compound & space group & system & method & remark & result & measured \\
\hline
W$_{3}$Ta$_{8}$Mo & #71 & P = 16 GPa & PET-OMAD-S (machine-learned potential) & - & lowest optical-branch frequency at the BZ center (negative for an imaginary mode) 93.42 cm⁻¹ & - \\
PtCu3 & Pmmm & - & DFT (r2SCAN) & - & incompressibility 186 GPa & - \\
Al$_{3}$BP$_{3}$As & #25 & - & r2SCAN+D3(BJ)-ATM & doubtful & ε$_{s}$ 10.2 & - \\
Zn2Cu & P4/nmm & - & MGGAC & - & theoretical electronic band gap 0.00 eV & - \\
27R-SiC & R3m & -1% uniaxial strain along [0001] & DFT (r2SCAN) & - & theoretical lowest direct band-gap energy E$_{dir}$ 3.612 eV & unstrained SiC (3C, F-43m): smallest direct gap 6.0 eV (298 K) \\
Ag$_{3}$PdCu$_{2}$Sn$_{2}$ & #38 & - & DFT (r2SCAN) & - & density of states N(E) averaged over approximately E$_{F}$ ± 0.2 eV 0.322 states/eV per atom & - \\
Hg$_{2}$Zn$_{2}$TeS$_{3}$ & #8 & - & optPBE-vdW & - & enthalpy of formation -0.42 eV/atom & - \\
CaSn$_{2}$O$_{5}$ & #15 & - & SevenNet-l3i5 (machine-learned potential) & - & cell volume per atom 14.6 A^3/atom & - \\
ScOBr & #12 & - & rVV10 & - & cell volume per atom 20.0 A^3/atom & ScOBr (Pmmn): volume 20.36 Å³/atom (293 K, diffraction) \\
PbSn$_{5}$Te$_{6}$ & #12 & - & DFT (r2SCAN) & - & cell volume per atom 32.8 A^3/atom & - \\
Fr2ZnH4 & I4/mmm & - & SOGGA & - & incompressibility 17 GPa & - \\
AuIrS$_{2}$ & #166 & uniaxial strain ∥ [0001]: -2% & RS-DDH & - & theoretical electronic band gap 1.75 eV & - \\
WCoGe & #186 & in the unit cell of NbCoGe & SOGGA11 & - & theoretical electronic band gap 0.00 eV & - \\
Ca$_{2}$AgAl$_{7}$ & #115 & in the unit cell of La$_{2}$AgAl$_{7}$ & DFT (r2SCAN) & - & ⟨d$_{NN}$⟩ 2.741 Å; mean bond length between the Ca site and its 16 nearest neighbours 3.432 Å & - \\
HfZrSnSe$_{6}$ & #149 & under biaxial strain of -1.5% in the (0001) plane, other dimensions fixed & HSE06+D3(BJ) & - & theoretical electronic band gap 0.39 eV & - \\
zinc-blende InSb & F-43m & +2% uniaxial strain along [110], other dimensions held & HISS & - & theoretical lowest direct band-gap energy E$_{dir}$ 0.563 eV; E(ε) − E(0) 4.218 meV atom⁻¹; tension-positive uniaxial stress 2.085 GPa & unstrained InSb (sphalerite, F-43m): band gap 0.17 eV (300 K, direct) \\
SrCuPtSn$_{2}$ & #119 & - & DFT-PBEsol & - & lowest optical-branch frequency at the BZ center (negative for an imaginary mode) -53.26 cm⁻¹ & - \\
BeZnTe$_{2}$ & #26 & - & PBE0 & - & theoretical lowest direct band-gap energy E$_{dir}$ 3.421 eV & - \\
LiLuC$_{2}$O$_{6}$ & #148 & uniaxial [0001] strain of +2.4%, laterally clamped & r2SCAN+D4 & - & ε$_{s}$ 11.0 & - \\
Br$_{4}$ICl$_{3}$ & #44 & - & PET-OMAD-S+D3(BJ) (machine-learned potential) & - & cell volume per atom 27.8 A^3/atom & - \\
Ni$_{3}$In$_{2}$Ge & #191 & biaxially strained by -2.4% in the (11$\bar{2}$0) plane & DFT (r2SCAN) & - & theoretical electronic band gap 0.00 eV & - \\
FePdCu$_{2}$ & #99 & - & DFT-PBEsol & - & polycrystalline longitudinal sound velocity 5.230 km s⁻¹; aggregate shear-wave velocity V$_{S}$ 2.633 km s⁻¹; Debye temperature (elastic) 381.3 K & - \\
CaMgZnAl & #216 & P = 6 GPa & LAK & - & cell volume per atom 19.4 A^3/atom & - \\
Ru$_{2}$Al$_{3}$ & #139 & - & DFT (LDA) & - & density of states N(E) averaged over approximately E$_{F}$ ± 0.2 eV 0.283 states/eV per atom & - \\